HSE06 predicts that ZnSiPSb (#24) has an enthalpy of formation of -0.1 eV per atom. WC predicts that TiScSi (#129) has an enthalpy of formation of -0.7 eV per atom. LDA predicts that AlSr2AsO6 (#225) has an enthalpy of formation of -2.9 eV per atom. AM05 predicts that CGe7 (#156) (remark: doubtful: it includes the strain energy of another functional's geometry) has an enthalpy of formation of 0.4 eV per atom. r2SCAN+D3(BJ)-ATM predicts that fluorite-type yttrium dihydride has an enthalpy of formation of -0.8 eV per atom. In the lab, YH2 (Fm-3m) shows a formation enthalpy of -219.6 kJ/mol (quoted from Khatamian and Manchester's Y-H assessment). TM gives Ti4Ir (I4/m) an enthalpy of formation of -0.4 eV per atom. SCAN gives Mo3Ta (#10) (remark: doubtful: it includes the strain energy of another functional's geometry) an enthalpy of formation of -0.1 eV per atom. MACE-MPA-0 (machine-learned potential) gives Sc2Se (P-3m1) an enthalpy of formation of -1.0 eV per atom. r2SCAN-L gives Zn3Si (#47) (remark: doubtful: it includes the strain energy of another functional's geometry) an enthalpy of formation of 0.3 eV per atom. r2SCAN+D3(BJ) predicts that ordered Hg0.6Zn0.4Te (#119) has an enthalpy of formation of -0.3 eV per atom. TM gives ZrNbSb (I4/mmm) an enthalpy of formation of -0.7 eV per atom. r2SCAN+rVV10 predicts that Al2B4AsP5 (Cm) has an enthalpy of formation of -0.3 eV per atom. r2SCAN+D3(BJ) gives Nb2TiZr3N6 (#12) an enthalpy of formation of -1.7 eV per atom. r2SCAN predicts that InZn3Eu (#107) has an enthalpy of formation of -0.3 eV per atom. LDA predicts that Bi2Sb2S3 (#166) has an enthalpy of formation of -0.3 eV per atom. r2SCAN gives Zn5Cd2BeTe8 (#160) an enthalpy of formation of -0.5 eV per atom.